* Co1 Ge1 Ir1 Ti1 (No. 119): SevenNet-l3i5 (machine-learned potential) elastic constant C11 207.3 GPa, elastic constant C12 211.5 GPa, elastic constant C13 175.3 GPa, elastic constant C33 250.3 GPa, elastic constant C44 59.12 GPa
* C2 Fe7 In1 (No. 225): HSE06 hybrid DFT (remark: doubtful: the run may have ended in a false, metastable or unconverged electronic or spin state) elastic constant C11 139.4 GPa, elastic constant C12 210.8 GPa, elastic constant C44 58.37 GPa, highest zone-centre vibration of the computed cell 720.6 cm⁻¹
* Ga4 Mn2 Y1 (No. 139): PET-OMat-S (machine-learned potential) elastic constant C11 145.5 GPa, elastic constant C12 61.14 GPa, elastic constant C13 -23.33 GPa, elastic constant C33 -8.10 GPa, elastic constant C44 42.64 GPa
* C1 Hf1 N1 Nb1 (No. 99): MACE-MPA-0 (machine-learned potential) elastic constant C11 523.4 GPa, elastic constant C12 243.4 GPa, elastic constant C13 145.7 GPa, elastic constant C33 537.0 GPa, elastic constant C44 -56.62 GPa
* MgPtCuIn (F-43m): SevenNet-0 (machine-learned potential) elastic constant C11 100.8 GPa, elastic constant C12 106.6 GPa, elastic constant C44 31.51 GPa
* F8 Hg3 Mg4 Zn1 (No. 166): PET-MAD-S 1.6 (machine-learned potential) elastic constant C11 86.45 GPa, elastic constant C12 22.69 GPa, elastic constant C13 6.30 GPa, elastic constant C33 13.47 GPa, elastic constant C44 -1.02 GPa, highest zone-centre vibration of the computed cell 511.9 cm⁻¹
* BaSrCuGe (R3m): PET-OMAD-S (machine-learned potential) elastic constant C11 64.65 GPa, elastic constant C12 4.93 GPa, elastic constant C13 0.11 GPa, elastic constant C33 0.05 GPa, elastic constant C44 0.00 GPa
* Ga1 Ni1 Zr4 (No. 124): PET-OMat-S (machine-learned potential) elastic constant C11 141.3 GPa, elastic constant C12 83.34 GPa, elastic constant C13 78.94 GPa, elastic constant C33 134.7 GPa, elastic constant C44 37.55 GPa
* Ga1 In2 La3 (No. 164): PET-OMAD-S (machine-learned potential) elastic constant C11 75.23 GPa, elastic constant C12 50.45 GPa, elastic constant C13 31.35 GPa, elastic constant C33 94.30 GPa, elastic constant C44 3.98 GPa
* Li1 Na1 O2 (No. 187): MACE-MPA-0+D3(BJ) (machine-learned potential) elastic constant C11 77.31 GPa, elastic constant C12 85.42 GPa, elastic constant C13 -12.26 GPa, elastic constant C33 154.7 GPa, elastic constant C44 -1.80 GPa, energy of mixing from LiO and NaO in the P-6m2 structure 177.8 meV/atom
* Ag2 Au2 La1 (No. 139): PET-OMAD-S (machine-learned potential) elastic constant C11 83.94 GPa, elastic constant C12 121.8 GPa, elastic constant C13 66.47 GPa, elastic constant C33 162.7 GPa, elastic constant C44 25.23 GPa
* Sc3Rh2PdGa3 (P-62m): DFT (PBEsol) elastic constant C11 183.5 GPa, elastic constant C12 112.2 GPa, elastic constant C13 125.0 GPa, elastic constant C33 100.7 GPa, elastic constant C44 58.82 GPa
* Bi2 O6 Pb1 Sn1 (No. 146): MACE-MPA-0 (machine-learned potential) (remark: doubtful: the cell is unstable against strain in DFT) elastic constant C11 103.9 GPa, elastic constant C12 113.1 GPa, elastic constant C13 59.20 GPa, elastic constant C33 78.89 GPa, elastic constant C44 18.57 GPa
* 2H-SrNiO3: HISS+SOC (remark: doubtful: the cell is unstable against strain in DFT) elastic constant C11 200.0 GPa, elastic constant C12 65.51 GPa, elastic constant C13 37.02 GPa, elastic constant C33 331.6 GPa, elastic constant C44 -18.44 GPa
* PtCu4Ga (P-3m1): SevenNet-l3i5 (machine-learned potential) elastic constant C11 207.1 GPa, elastic constant C12 121.0 GPa, elastic constant C13 91.58 GPa, elastic constant C33 288.6 GPa, elastic constant C44 12.36 GPa
* Co1 Cu1 Pd1 Sn1 (No. 156): MACE-MPA-0 (machine-learned potential) elastic constant C11 94.12 GPa, elastic constant C12 108.1 GPa, elastic constant C13 68.98 GPa, elastic constant C33 125.8 GPa, elastic constant C44 27.77 GPa
* O1 Sr1 (No. 136): DFT (PBEsol) (remark: doubtful: the cell is unstable against strain in DFT) elastic constant C11 50.17 GPa, elastic constant C12 56.08 GPa, elastic constant C13 63.60 GPa, elastic constant C33 106.1 GPa, elastic constant C44 19.37 GPa
* Cr1 Mo1 V2 (No. 123): SevenNet-0 (machine-learned potential) elastic constant C11 321.1 GPa, elastic constant C12 205.8 GPa, elastic constant C13 200.6 GPa, elastic constant C33 297.9 GPa, elastic constant C44 -50.74 GPa
* Co2 Fe3 Ni1 (No. 156): DFT (PBEsol) (remark: not the ground state; doubtful) elastic constant C11 355.6 GPa, elastic constant C12 96.05 GPa, elastic constant C13 54.30 GPa, Poisson's ratio (Hill average) 0.224, longitudinal speed of sound in a polycrystal 5.891 km/s
* Cd3 Se4 Sn1 (No. 121): PET-OMat-S (machine-learned potential) (remark: doubtful: the cell is unstable against strain in DFT) elastic constant C11 48.59 GPa, elastic constant C12 36.89 GPa, elastic constant C13 36.13 GPa, elastic constant C33 47.91 GPa, elastic constant C44 -2.07 GPa
* Nb1 Si1 Y1 (No. 129): PET-OMat-S (machine-learned potential) elastic constant C11 107.1 GPa, elastic constant C12 111.9 GPa, elastic constant C13 64.87 GPa, elastic constant C33 160.1 GPa, elastic constant C44 56.30 GPa
* Al3 Ni1 Pt2 (No. 123): SevenNet-0 (machine-learned potential) (remark: doubtful: it relaxed to a cell whose proportions differ from the given one's by over 8%) elastic constant C11 153.2 GPa, elastic constant C12 166.2 GPa, elastic constant C13 153.7 GPa, elastic constant C33 198.4 GPa, elastic constant C44 -56.97 GPa
* Al1 Zn3 (No. 123): MACE-MPA-0 (machine-learned potential) elastic constant C11 74.62 GPa, elastic constant C12 77.87 GPa, elastic constant C13 47.99 GPa, elastic constant C33 101.3 GPa, elastic constant C44 -3.44 GPa
* rhombohedral PbZrO3 (No. 161): HSE06 hybrid DFT (remark: doubtful: two programs disagree under PBEsol) elastic constant C11 190.3 GPa, elastic constant C12 51.65 GPa, elastic constant C33 129.1 GPa, Poisson's ratio (Hill average) 0.182, longitudinal speed of sound in a polycrystal 4.446 km/s
* Ba2SrFeO6 (I4/m): DFT (PBEsol) (remark: doubtful: the cell is unstable against strain in DFT) elastic constant C11 156.2 GPa, elastic constant C12 107.3 GPa, elastic constant C13 69.55 GPa, elastic constant C33 205.0 GPa, elastic constant C44 -19.54 GPa
* rhombohedral Sb (R-3m): DFT (PBEsol) elastic constant C11 96.87 GPa, elastic constant C12 27.45 GPa, elastic constant C13 25.84 GPa, elastic constant C33 48.29 GPa, elastic constant C44 40.52 GPa; vs experiment: C11 = 101 GPa (α-As type), C12 = 31.4 GPa (trigonal, single crystal, 298 K), C13 = 26.4 GPa (single crystal, ultrasonic pulse echo), C33 = 42.7 GPa (single crystal, 293 K, ultrasonic), C44 = 39.3 GPa (single crystal, 295 K)
* Al2 C3 N3 Ti8 (No. 164): GFN1-xTB (tight binding) elastic constant C11 325.8 GPa, elastic constant C12 124.3 GPa, elastic constant C13 117.0 GPa, elastic constant C33 -18.69 GPa, elastic constant C44 101.7 GPa
* Co5 Fe8 Ni3 (No. 99): PET-OMat-S (machine-learned potential) elastic constant C11 153.9 GPa, elastic constant C12 157.8 GPa, elastic constant C13 126.4 GPa, elastic constant C33 193.3 GPa, elastic constant C44 104.3 GPa
* LuNbO4 (I41/amd): MACE-MPA-0 (machine-learned potential) elastic constant C11 229.6 GPa, elastic constant C12 105.0 GPa, elastic constant C13 81.12 GPa, elastic constant C33 223.5 GPa, elastic constant C44 -85.80 GPa, highest zone-centre vibration of the computed cell 884.5 cm⁻¹
* Lu4C3 (I-43d): PET-OMat-S (machine-learned potential) elastic constant C11 67.62 GPa, elastic constant C12 118.1 GPa, elastic constant C44 49.35 GPa, highest zone-centre vibration of the computed cell 535.7 cm⁻¹
* Ag1 Au2 In1 Sb1 (No. 156): MACE-MPA-0 (machine-learned potential) (remark: doubtful: it relaxed to a cell whose proportions differ from the given one's by over 8%) elastic constant C11 69.14 GPa, elastic constant C12 60.71 GPa, elastic constant C13 59.78 GPa, elastic constant C33 61.30 GPa, elastic constant C44 12.27 GPa
* Cu2 Ga1 Mn1 (No. 225): DFT (PBEsol) elastic constant C11 148.0 GPa, elastic constant C12 142.2 GPa, elastic constant C44 105.0 GPa, Poisson's ratio (Hill average) 0.386